Simulation summary

tetragonal CaC2 was studied in MACE-MPA-0 (machine-learned potential), where its volume per atom equals 16.4 Å3/atom. As measured, CaC2 (P-1) has a volume of 16.32 Å³/atom (diffraction). Within HSE06, TiSiC2 (P-4m2, tetragonal) ((110) in-plane biaxial strain of -1%) is found to have a theoretical Eg (direct) of 1.028 eV. Within PET-MAD-S 1.6 (machine-learned potential), CdAs2 (I4122, tetragonal) is found to have a volume per atom of 25.6 Å3/atom. Within GFN1-xTB (tight binding), wurtzite BP (P63mc) (+1% uniaxial strain along [0001]) is found to have a volume per atom of 12.1 Å3/atom. In experiments on unstrained BP (F-43m), the volume is 11.77 Å³/atom (diffraction). Within PBE, 4H-Ag is found to have a D(E) averaged from about 0.2 eV below to about 0.2 eV above EF of 0.271 states/eV per atom and an average band velocity magnitude at EF of 13.66 10⁵ m/s. Sn2CuNi (P-3m1, trigonal) was studied in revPBE, where its heat of formation equals -0.03 eV per atom. Within r2SCAN+D4, β-GaN is found to have a volume per atom of 11.3 Å3/atom. As measured, GaN (P63mc) has a volume of 11.52 Å³/atom (diffraction). Within vdW-DF-cx, HfSiC2 (P-4m2, tetragonal) is found to have a lowest zone-center optical phonon frequency (negative if imaginary) of 212.6 1/cm. Within PBEsol, Al2GaP2Sb (P3m1, trigonal) is found to have an incompressibility of 73 GPa. Within PBEsol, rock-salt ScSe (Fm-3m, cubic) is found to have a D(E) averaged from about 0.2 eV below to about 0.2 eV above EF of 0.592 states/eV per atom, an average band velocity magnitude at EF of 6.675 10⁵ m/s, a Voigt–Reuss–Hill shear modulus of 43.98 GPa, an E_VRH of 113.7 GPa, a c11 of 224.1 GPa and a c12 of 25.25 GPa. IrWTa2 (P4/mmm, tetragonal) was studied in PBEsol, where its theoretical bandgap energy equals 0.00 eV. diamond cubic Si (Fd-3m) was studied in PBEsol, where its VRH Poisson's ratio equals 0.230, its calculated Vickers hardness (empirical relation) equals 9.304 GPa, its vL (polycrystal) equals 8.701 km s⁻¹, its S-wave velocity of the polycrystalline material equals 5.150 km s⁻¹ and its Debye temperature from elastic constants equals 624.9 K. Experiment gives Si (Fd-3m) a Poisson's ratio of 0.27 (single crystal, in (100) plane), a microindentation hardness of 1150 kgf/mm², a longitudinal speed of sound of 9.04 km/s, a transverse speed of sound of 5.5 km/s and a Debye temperature of 645 K (diamond, 300 K). zinc-blende AlSb (external pressure of 8 GPa) was studied in PBEsol, where its Voigt–Reuss–Hill shear modulus equals 28.14 GPa, its E_VRH equals 76.17 GPa, its c11 equals 110.8 GPa, its c12 equals 74.28 GPa and its c44 equals 37.64 GPa. Measurements on AlSb (F-43m) at ambient pressure find a shear modulus of 33 GPa (polycrystal, 298 K) and a C12 of 44.27 GPa (single crystal, 300 K). Measurements on AlSb (cubic ZnS structure, F-43m) at ambient pressure find a C44 of 41.6 GPa. Measurements on AlSb (zinc blende, F-43m) at ambient pressure find a C11 of 87.69 GPa (300 K). Measurements on AlSb (zincblende, F-43m) at ambient pressure find a Young's modulus of 79.4 GPa (isotropic polycrystal average). MoNb (P4/nmm, tetragonal) (periodic 2/2 multilayer) was studied in vdW-DF2, where its D(E) averaged from about 0.4 eV below to about 0.4 eV above EF equals 0.740 states/eV per atom. Ag2CuIn (I-4m2) was studied in PET-MAD-S 1.6 (machine-learned potential), where its volume per atom equals 16.8 Å3/atom. Within PBE0@PBE, K2NiF4-type SnBa2O4 (external pressure of 1.5 GPa) is found to have a theoretical bandgap energy of 5.23 eV. ZnSiN2 (R-3m, rhombohedral) (uniaxial [1-100] strain of -3%) was studied in PBEsol, where its lattice parameter c equals 14.97 angstrom, its ρ_calc equals 6.014 g cm⁻³, its mean nearest-neighbor separation equals 1.930 angstrom, its shortest Si–neighbor distance in the first coordination shell equals 1.866 angstrom, its distance from silicon to the furthest atom in its first coordination sphere equals 1.919 angstrom and its average strain perpendicular to the loading direction equals 0.741 %. antifluorite Li2Te (Fm-3m) (+2.4% uniaxial strain along [111]) was studied in PBEsol on HSE06 bands with spin–orbit coupling, where its electron mobility averaged over all directions at room temperature equals 114.3 cm²/Vs, its μn (∥ stress, 300 K) equals 112.3 cm²/Vs, its average electron mobility perpendicular to the stress at room temperature equals 115.2 cm²/Vs, its directionally averaged hole mobility at room temperature equals 54.14 cm²/Vs, its μh along the stress axis at room temperature equals 25.59 cm²/Vs and its average hole mobility perpendicular to the stress at room temperature equals 68.42 cm²/Vs. osbornite (TiN) was studied in PW91, where its D(E) averaged from about 0.2 eV below to about 0.2 eV above EF equals 0.428 states/eV per atom and its average band velocity magnitude at EF equals 6.977 10⁵ m/s. Within PBEsol, Cu2Sc (I4/mmm, tetragonal) is found to have a D(E) averaged from about 0.2 eV below to about 0.2 eV above EF of 0.385 states/eV per atom, an average band velocity magnitude at EF of 5.022 10⁵ m/s, a Voigt–Reuss–Hill shear modulus of 47.90 GPa, an E_VRH of 126.1 GPa, a c11 of 143.0 GPa and a c12 of 105.6 GPa. Within PBEsol, CsVBr3 (P63/mmc) is found to have a volume per atom of 30.7 Å3/atom. As measured, it has a volume of 31.36 Å³/atom (diffraction). Within r2SCAN, AuI (F-43m, cubic) is found to have a ρ_calc of 7.998 g cm⁻³. As measured, AuI (tetragonal, P42/ncm) has a density of 8.25 g/cm³. Sc2AlN3 (P3m1) was studied in AM05, where its theoretical Eg (direct) equals 2.842 eV. Within PBEsol, fergusonite NbYO4 is found to have a theoretical bandgap energy of 3.55 eV. Experiment gives it an optical gap of 4.4 eV (luminescence excitation spectrum). zinc-blende SiGe (F-43m) (-2.4% biaxial strain in the (001) plane, other dimensions held) was studied in B3LYP, where its theoretical Eg (direct) equals 3.543 eV. K2Te (Fm-3m) was studied in PBEsol (remark: doubtful), where its hole effective mass (harmonic mean over directions) equals 2.454 m_e. Within PBEsol, zinc-blende InP (F-43m, cubic) is found to have a unit cell dimension a of 5.874 angstrom, a ρ_calc of 4.779 g cm⁻³, a mean nearest-neighbor separation of 2.543 angstrom, a shortest P–neighbor distance in the first coordination shell of 2.543 angstrom and a distance from phosphorus to the furthest atom in its first coordination sphere of 2.543 angstrom. Experiment gives InP (F-43m) a = 5.87 Å (300 K) and a density of 4.8 g/cm³ (zincblende). W3Nb (Pm-3m) was studied in PBEsol (remark: without LO-TO splitting), where its highest Γ-point phonon frequency equals 227 1/cm. PtAg (P4/mmm, tetragonal) was studied in LDA, where its theoretical bandgap energy equals 0.00 eV. anti-NiAs-type NbN was studied in r2SCAN, where its D(E) averaged from about 0.2 eV below to about 0.2 eV above EF equals 0.174 states/eV per atom and its average band velocity magnitude at EF equals 4.596 10⁵ m/s. B2 GaCo (Pm-3m, cubic) was studied in r2SCAN, where its D(E) averaged from about 0.2 eV below to about 0.2 eV above EF equals 0.523 states/eV per atom, its average band velocity magnitude at EF equals 2.629 10⁵ m/s, its direction-averaged Drude plasma frequency equals 4.072 eV and its direction-averaged resistivity scaling figure of merit (ρ0λ) equals 15.78 10⁻¹⁶ Ω m². Within PBEsol, Pt5La (P6/mmm, hexagonal) is found to have a volume per atom of 18.3 Å3/atom. In experiments on it, the volume is 18.42 Å³/atom (diffraction).